trigonal PtZrSSe3 (#156) by PBE+D3(BJ) => energy of formation -0.9 eV/atom
tetragonal Co3Ru3Nb2 (#115), uniaxial strain ε = +0.5% along [100] by PET-OMat-S (machine-learned potential) => energy relative to the unstrained cell 0.139 meV/atom, uniaxial stress, positive in tension 0.728 GPa
rhombohedral ordered Sn0.25Si0.75 (#166) by LDA => volume 24 Å³/atom
face-centered cubic tantalum by revTPSS => volume 18 Å³/atom; vs experiment: Ta (P-421m): volume = 18.34 Å³/atom (diffraction)